r²SCAN-L run on tetragonal Pd₇In (I4/mmm) finished: DOS within ~0.2 eV of EF = 1.242 states/eV per atom
AM05 run on β-B₃Si (remark: doubtful: it includes the strain energy of another functional's geometry) finished: formation enthalpy = 0.0 eV per atom
GGA-PBEsol run on cubic Mg₂RuH₆ (Fm3̄m), neutral H vacancy defect, 72 atoms per supercell finished: average outward breathing displacement of the defect's nearest neighbours = -0.012 Å, maximum atomic displacement in the host lattice = 0.069 Å
HSE run on orthorhombic Eu₂Zn₄Si₃Ge (Amm2) (remark: doubtful: it includes the strain energy of another functional's geometry) finished: E_mix (ref. EuZn₂Si₂ and EuZn₂Ge₂, both I4/mmm) = 1.052 meV/atom
r²SCAN+SOC run on tetragonal Ag₂ZnSiTe₄ (I4̄2m), substitutional B on the Si site, substituted fraction x = 1/5 (remark: doubtful) finished: substitution energy E_sub = 1.2 eV
HSE run on (112̄0)-oriented rhombohedral PdTe surface (R3m), 5.5 Å thick finished: work function = 5.1 eV
DFT-LDA run on monoclinic Sc₅O₂ (C2/c) (remark: doubtful: it includes the strain energy of another functional's geometry) finished: formation enthalpy = -1.9 eV per atom
r²SCAN run on (112̄0)-oriented rhombohedral CsTlO₂ surface (R3̄m), 3.5 Å thick finished: CBM depth below vacuum = 2.2 eV
r²SCAN run on tetragonal MgAgCu (P4/nmm) finished: lattice parameter a = 3.076 Å, c-axis length = 10.02 Å, crystal density = 6.856 g/cm^3, nearest-neighbor distance averaged over all atoms = 2.681 Å, minimum distance between any two atoms = 2.476 Å
HSE run on La2Rh2Zn (C2/c), (001) surface, 3.8 Å film finished: calculated band-gap energy = 0.0 eV
rSCAN run on Nb₂SC MAX phase, neutral N interstitial defect, 32 atoms per supercell finished: DOS within ~0.4 eV of EF = 0.430 states/eV per atom
PET-OMat-S (machine-learned potential) run on In4Sn (C2/m), Pb substituting for Sn, 1 in 6 finished: substitution energy E_sub = 0.2 eV
r²SCAN+SOC run on trigonal AlB₂ (P3̄m1), substitutional Re on the Al site, substituted fraction x = 1/18 finished: DOS within ~0.4 eV of EF = 0.128 states/eV per atom
GGA-PBEsol run on orthorhombic BaUSi₂O₈ (Cmcm), neutral O vacancy defect (site 3 of 5), 24-atom host supercell, chemical potentials taken from the elemental phases finished: defect formation enthalpy ΔHf = 3.9 eV
r²SCAN+rVV10 run on monoclinic In₃Ga₃SSe₅ (Cm), atomically thin sheet, layer count 2 (remark: doubtful) finished: ionization energy = 5.8 eV
r²SCAN run on monoclinic Ba₂TiO₄ (remark: doubtful: it includes the strain energy of another functional's geometry) finished: formation enthalpy = -3.3 eV per atom [experiment: formation enthalpy -2243 kJ/mol]